SevenNet-0 (machine-learned potential) predicts that the Co2CrGe Heusler alloy (110) surface (film thickness 6.0 Å) has a surface energy of 1.5 J/m2.
DFT-PBEsol predicts that La2Ni3 [Cmce] has a lattice constant a of 4.936 Å, a lattice constant b of 9.514 Å, a lattice constant c of 7.785 Å, a density of 8.246 g/cm³, a mean distance to the nearest neighbour of 2.641 Å and a shortest distance between two atoms of 2.464 Å. Measurements on it find a = 5.114, b = 9.732, c = 7.907 Å (diffraction, on the paper's own axes).
DFT-PBEsol gives the Ru2Cr (10-10) surface [P63/mmc] (film thickness 7.1 Å) a mean distance to the nearest neighbour of 2.384 Å, a distance between the film's outermost nuclei of 5.765 Å and a shortest distance between two atoms of 2.245 Å.
DFT (LDA) predicts that ordered Cs0.5K0.5MgSb [P4mm] has a theoretical band gap of 0.9 eV.
DFT-HSE06 predicts that Tl3Cs2Br5 [C2/m] has a theoretical widest gap near the Fermi level of 3.710 eV and a theoretical gap between filled and empty levels of 3.710 eV.
r2SCAN+SOC predicts that the Sn2Rh2Sr (100) surface [P4/nmm] (film thickness 9.0 Å) has a work function of 3.8 eV.
DFT (LDA) predicts that the Sn2IrRhBa (100) surface [I-4m2] (film thickness 4.4 Å) has a work function of 4.0 eV.
HSE06+D3(BJ) predicts that a two-dimensional (2D) nanosheet of ordered WS1.5Te0.5 [Cm] (1 monolayer) (remark: doubtful) has an electron affinity of 4.2 eV.
rVV10 gives the V_In[0] defect (site 3 of 8) in ordered InTe0.375Se0.5S0.125 [P3m1] (supercell of 48 atoms) (remark: doubtful: the moment doesn't fit the electron count, so bands are partly filled on this k-mesh) a net spin moment of the cell of 0.555 μB and a largest spin moment on one atom of 0.051 μB.
vdW-DF2 gives the Ga_Au[0] defect (site 2 of 4) in Sn3Ga3Au4 [P3m1] (supercell size: 40 atoms, reference: pure elements) (remark: doubtful: it includes the strain energy of another functional's geometry) a formation energy of 0.6 eV.
SevenNet-l3i5 (machine-learned potential) gives Ni2PdSi4 [R-3m] a formation energy of -0.4 eV/atom.
DFT-PBEsol predicts that Au4GeO4 [P42/n] has a shear modulus (Hill average) of 7.61 GPa, a Young's modulus (Hill average) of 22.16 GPa, an elastic constant C11 of 94.22 GPa, an elastic constant C12 of 78.25 GPa, an elastic constant C13 of 79.02 GPa and an elastic constant C33 of 85.86 GPa.
DFT-r2SCAN predicts that L21 AlCo2Ta (remark: doubtful) has a spin polarisation near the Fermi level of 98.21 %.
DFT (LDA) predicts that the Cd_V defect (12-fold site) in V3B2 [P4/mbm] (1/18 substitution) (remark: doubtful: it includes the strain energy of another functional's geometry) has a substitution energy of 3.1 eV.
DFT-PBEsol predicts that ZnRu2V [P4/mmm] has a bulk modulus of 242 GPa.
DFT-r2SCAN gives the Cd2MgS2Te (11-20) surface [P3m1] (film thickness 8.5 Å) an electron affinity of 3.8 eV.